- orthorhombic Ge₅S₂Se₃ [Immm]: DFT (r2SCAN) calculated band gap 0.0 eV
- tetragonal Cd₂PtZn [P4/mmm], -2.4% isotropic strain within the (001) plane: rev-vdW-DF2 calculated band gap 0.0 eV
- galena (PbS) [Fm-3m], P = 3 GPa: GW (G₀W₀@PBE) calculated band gap 0.5 eV; vs experiment: PbS (Fm-3m) at ambient pressure: band gap = 0.41 eV (powder, diffuse reflectance)
- cubic SrF₂, -1.5% isotropic strain within the (001) plane: GW (G₀W₀@PBE) calculated band gap 10.3 eV
- monoclinic PtNi₃Si₄ [Pm], strained +1.12% in shear between [100] and [010]: rVV10 calculated band gap 0.0 eV
- trigonal MgZnO₂ [P3m1], -2.4% [11-20] uniaxial strain, lateral dimensions fixed: revPBE calculated band gap 1.8 eV; vs experiment: MgZnO2 (alloy, P63mc): band gap = 4.5 eV (film)
- monoclinic LiBO₂, P = 2 GPa: HSE06@PBE calculated band gap 8.0 eV; vs experiment: LiBO2 (P21/c) at ambient pressure: optical gap = 7.56 eV (vacuum-UV transmission cutoff)
- tetragonal AgI: HSE06@PBE calculated band gap 2.2 eV; vs experiment: AgI (P63mc): band gap = 2.8 eV
- Ti4Rh5Ni [P4/mmm]: optB88-vdW calculated band gap 0.0 eV
- orthorhombic WTiO₄ [Pmmm]: SCAN calculated band gap 0.0 eV
- monoclinic Li₂HfWO₆ [C2], -0.8% strain applied along the [001] axis: DFT-PBE calculated band gap 3.4 eV
- monoclinic Sn₄S₅Se₃ [Cm], -4.5% isotropic strain within the (100) plane: DFT-PBEsol calculated band gap 0.0 eV; vs experiment: unstrained SnS1.25Se0.75 (alloy, P-3m1): optical gap = 1.71 eV (300 K, piezoreflectance)
- orthorhombic Au₄PbSnP₄ [Amm2]: revPBE calculated band gap 0.0 eV
- tetragonal ZrO₂ [P4₂/nmc]: AM05 calculated band gap 4.0 eV; vs experiment: band gap = 5.8 eV (tetragonal)
- wurtzite AlN [P63mc], +2.4% uniaxial strain along [11-20], other dimensions held: GW (G₀W₀@LDA) calculated band gap 5.5 eV; vs experiment: unstrained AlN (hexagonal, P63mc): band gap = 6.0 eV
- rhombohedral InGa₄P₃As₂ [R3m], +3% [0001] uniaxial strain, lateral dimensions fixed: DFT-PBE calculated band gap 0.0 eV
- trigonal TaNbCN [P3m1], -1.2% strain applied along the [0001] axis: DFT (r2SCAN) calculated band gap 0.0 eV
- tetragonal YGaAl₂N₄ [P-42m], at the lattice parameters of ScGaAl₂N₄: hybrid DFT (HSE06) calculated band gap 3.5 eV
- trigonal YAl₅N₆ [P3m1], +1.5% isotropic strain within the (11-20) plane: HSE06@PBE calculated band gap 3.6 eV
- h-BN [P6₃/mmc], -1% isotropic strain within the (0001) plane: GW (G₀W₀@PBE) calculated band gap 5.2 eV; vs experiment: unstrained BN (hexagonal, P63/mmc): band gap = 5.8 eV (direct)
- hexagonal CsCuI₃ [P6₃/mmc], at the lattice parameters of CsMnI₃: hybrid DFT (HSE06) calculated band gap 0.0 eV
- Ta3VC4 [P21/m]: DFT-PBE calculated band gap 0.0 eV
- MgZnSe2 [R3m], -0.75% biaxial strain in the (0001) plane: DFT-PBEsol calculated band gap 1.7 eV
- orthorhombic Mn₃FePd₃Ni [Imm2], -1.5% strain applied along the [100] axis: DFT-PBEsol (remark: not the ground state) calculated band gap 0.0 eV